When a Cs1 Lu1 S2(11-20) slab (#166) (7.9 Å film) is calculated with r²SCAN, the ionization potential is 4.4 eV.
When a neutral P vacancy (site 3 of 4) in Ga3AlP4 (P3m1) (32-atom cell) is calculated with PBE (remark: doubtful: the moment doesn't fit the electron count, so bands are partly filled on this k-mesh), the total magnetic moment per cell is 0.506 μ_B and the maximum atom-resolved spin moment is 0.036 μ_B.
We ran PBEsol on a S2 Sn1 Te2 W1(110) slab (#44) (16.1 Å film) and found that its average nearest-neighbour interatomic distance is 2.523 Å, its slab thickness d between the centres of the outermost atoms is 14.47 Å and its minimum nearest-neighbour distance is 2.255 Å.
When Li4GeSiS6 (Cm) is calculated with PBE, the formation energy from the elements is -1.0 eV atom⁻¹.
When a C1 Nb1(110) slab (#216) (5.1 Å film) is calculated with PBE, the work function is 3.9 eV. Experiment gives C1 Nb1 (Fm-3m) a work function of 3.8 eV.
When a Cd2 Hg2 Te5 Zn1(11-20) slab (#160) (9.3 Å film) is calculated with PBE, the conduction band minimum below the vacuum level is 4.1 eV.
We ran SevenNet-l3i5 (machine-learned potential) on an Au1 Rb1 S1(100) slab (#63) (16.5 Å film) and found that its surface energy per unit area is 0.1 J/m2.
When a MnP-type NiGe(100) slab (5.2 Å film) is calculated with SevenNet-l3i5 (machine-learned potential), the surface energy per unit area is 1.1 J/m2.
We ran PBE on B1 HfN and found that its average DOS within approximately ±0.4 eV of the Fermi level is 0.289 states/eV per atom.
When a Co1 Fe1(11-20) slab (#166) (5.0 Å film) is calculated with PBEsol, the maximum atom-resolved spin moment is 2.865 μ_B.
When the neutral Sb vacancy (site 2 of 2) in Bi2 Sb1 Te3 (#156) (36-atom cell, from the pure elements) is calculated with PET-OMat-S+D3(BJ) (machine-learned potential), the formation enthalpy is 0.9 eV.
When a Ni-on-Fe substitution in Fe4 La1 P12 (#204) (12.5% Ni) is calculated with PBEsol, the average DOS within approximately ±0.4 eV of the Fermi level is 0.053 states/eV per atom.
We ran revPBE on a zincblende GaP(110) slab (9.6 Å film) and found that its conduction band minimum below the vacuum level is 4.2 eV. Experimentally, it has an electron affinity of 3.74 eV ((110) face, photoemission ionisation energy less the band gap).
When Al1 As3 Ga1 In1 (#156) is calculated with PBE, the V/N is 26 Å³/atom.
When a C3 Ta2 Ti1(10-10) slab (#164) (10.8 Å film) is calculated with PBEsol, the surface energy per unit area is 4.1 J/m2.
When Al1 B2 N3 (#38) is calculated with LDA, the V/N is 9 Å³/atom.